DFT results

crystal, space group, system, theory, remark, result, lab value
Ru1 Si2, Cmce, "temperature: 300, carriers: holes, doping: 19", AMSET in r2SCAN with spin-orbit coupling, -, hole mobility at 300 K (AMSET) 1152 cm2/V·s; thermoelectric power from AMSET for 10¹⁹ holes/cm³ at 300 K 100 μV/K; maximum p-type power factor at 300 K from AMSET 10.8 μW/(cm K²), -
MgIn2P12N22, C2/m, -, HSE06, -, ΔH_f -0.48 eV/atom, -
Y2ScAlN, P4/mmm, spin-orbit: if heavy, anisotropic Eliashberg theory in r2SCAN, -, r2SCAN superconducting critical temperature from the anisotropic Eliashberg equations with any spin–orbit coupling (SOC) correction applied 0.0 K, -
Al1 In1 Mg1 O8 Zn4, Pm, -, HSE06, -, computed VBM–CBM gap 2.87 eV, -
Mn1 O4 Ti1, Cmmm, -, HSE06, -, computed direct band gap 1.74 eV, -
Pb1 Si2 Sr1 Te6 Tl2, P-31c, -, HSE06, -, computed VBM–CBM gap 1.26 eV, -
Tc3GaAl2Si3, Pmmn, -, HSEsol, -, computed direct band gap 1.49 eV; computed band gap with SOC 1.30 eV; density 7.08 g/cc; E_compound − E_competing phases -5 meV/atom, -
SiAsS, P-1, -, r2SCAN+rVV10, -, atomic volume 23.2 Å³ per atom, -
C2 Ir1 W3, P-6m2, -, r2SCAN, -, modulus of elasticity in shear 234 GPa; Young modulus 581 GPa, -
Mo3 Se8 W1, P-6m2, -, Boltzmann equation in r2SCAN+rVV10, relaxed again to a volume 10% larger than its try's, "proportion of κ_L due to wave-like phonon tunnelling at 300 K (Boltzmann equation, r2SCAN) 0.15 %; max-to-min anisotropy ratio of the phonon thermal conductivity at 300 K from r²SCAN BTE calculations 35.30; lowest directional κ_L at 300 K (r2SCAN+vdW) 1.42 W/m·K; mean relative phonon linewidth at 300 K (dispersion-corrected r2SCAN) 0.3 %; κ_l,avg (300 K, phonon BTE, r2SCAN) 33.93 W/m·K", -
(110) Ni1 O3 Pt1 surface, Pna21, -, r2SCAN+U, may be polar, surface energy σ 1.82 J m⁻², -
Ba4 Fe1 N2 Zn1, P4/mmm, -, r2SCAN, the magnetic order is undecided, total magnetic moment per atom 0.36 μB/atom, -
Na3As, P63/mmc, -, r2SCAN, -, atomic volume 24.7 Å³ per atom, volume 25.17 Å³/atom (diffraction)
LiBi3Te2, R-3m, -, r2SCAN+rVV10, "only rough, in a semimetal", "ω_p,mid/ω_p,max (principal values) 1", -
potassium zirconate, P63/mcm, -, HSE06+D3, -, "HSE06 maximum zone-center phonon frequency without the non-analytical term correction 627 cm⁻¹; strongest IR line intensity normalized to the sum of all IR intensities, calculated with HSE06 72 %; IR intensity of the strongest mode (HSE06) 3048 km/mol per formula unit; total IR intensity per unit volume (HSE06) 48.24 km/mol per Å³; HSE06 frequency of the most intense IR mode 313 cm⁻¹", -
Al1 Br1 S1, Pna21, -, HSE06+D3, -, "HSE06 maximum zone-center phonon frequency without the non-analytical term correction 607 cm⁻¹; strongest IR line intensity normalized to the sum of all IR intensities, calculated with HSE06 44 %; IR intensity of the strongest mode (HSE06) 363 km/mol per formula unit; total IR intensity per unit volume (HSE06) 10.08 km/mol per Å³; HSE06 frequency of the most intense IR mode 507 cm⁻¹", -
rhombohedral silver bismuth selenide, R-3m, -, "HSE06 with spin-orbit coupling where it matters, over all directions", -, effective mass of electrons 0.26 m₀, -
Cd2SbAs, P212121, temperature: 300, Boltzmann equation in r2SCAN+rVV10, -, "κ_l,avg (300 K, phonon BTE, r2SCAN) 0.99 W/m·K; lattice thermal conductivity along the least conductive direction at 300 K (BTE, r2SCAN) 0.90 W/m·K; max-to-min anisotropy ratio of the phonon thermal conductivity at 300 K from r²SCAN BTE calculations 1.23; mean relative spectral width of the phonon modes at 300 K from Boltzmann transport theory at the r²SCAN level 4.50 %; proportion of κ_L due to wave-like phonon tunnelling at 300 K (Boltzmann equation, r2SCAN) 14.00 %", -
O6 Ru1 Ti1 Y1, P21/m, -, "r2SCAN, with HSE06's ε∞", -, static dielectric constant 22.7, -
half-Heusler TaCoSn, -, temperature: 300, r2SCAN, -, "lattice thermal conductivity along the most conductive direction at 300 K (BTE, r2SCAN) 23.22 W/m·K; direction-averaged phonon thermal conductivity of the isotopically pure crystal at 300 K from the Boltzmann transport equation with r2SCAN 23.74 W/m·K; four-phonon scattering fraction for heat-carrying modes at 300 K from the Boltzmann transport equation with r2SCAN 3.0 %; phonon mean free path at which the normalized cumulative κ_L reaches 0.5 (BTE with r2SCAN, T = 300 K) 55.8 nm; r2SCAN phonon thermal conductivity in the a direction at 300 K from Boltzmann transport theory 23.22 W/m·K; lattice contribution to the thermal conductivity along b at 300 K (Boltzmann transport, r2SCAN meta-GGA) 23.22 W/m·K", "thermal conductivity 5.7 W/(m K) (300 K, less the electrons' part)"
Al1 Be1 N1 O1, R3m, -, HSE06, -, total magnetic moment per atom 0.00 μB/atom, -
(111) Ag1 Sb1 Sr2 surface, Fm-3m, -, r2SCAN+rVV10, -, surface energy σ 0.65 J m⁻², -
GaSe, Pnnm, -, r2SCAN+rVV10, -, atomic volume 23.8 Å³ per atom, GaSe (P63/mmc): volume 24.13 Å³/atom (diffraction)
(132) Cd1 O3 Zn2 surface, Imm2, -, r2SCAN, -, surface energy σ 1.04 J m⁻², -
Fe3 Re2 Si8, I41/a, temperature: 300, Boltzmann equation in the hybrid HSE06, -, "directionally averaged HSE06 κ_L at 300 K 9.35 W/m·K; HSE06 Boltzmann-transport lattice thermal conductivity κ_l along the poorest-conducting direction at 300 K 7.51 W/m·K; max/min LTC anisotropy at 300 K (DFT-HSE06 + BTE) 1.37; mode-averaged phonon linewidth normalized by frequency at 300 K with the HSE06 hybrid functional 1.0 %; coherence fraction κ_C/κ_L at 300 K (HSE06, BTE) 4.99 %", -
Ga2 Pb13 Y5, Pm, -, r2SCAN, -, atomic volume 27.5 Å³ per atom, -
Mo1 O3 Sm1, Cmcm, -, r2SCAN+U, -, incompressibility 190 GPa, -
Na4Bi3, I4/mmm, -, "r2SCAN, from the optical spectrum", -, intraband plasma energy ħω_p 6.50 eV, -
Hf1 Ni1 Ta1, P4/mbm, -, "r2SCAN, at 300 K with vibrations", -, equilibrium volume at 300 K (r2SCAN + phonons) 16.57 Å³ per atom, -
TaAs, P-6m2, (10-11) surface, r2SCAN+rVV10, -, surface energy σ 2.31 J m⁻², -
c-indium oxide, -, -, r2SCAN+rVV10, -, ΔH_f -1.91 eV/atom, formation enthalpy -930.9 kJ/mol (298 K)
TaO(AsO4), Cc, -, r2SCAN, -, total magnetic moment per atom 0.00 μB/atom, -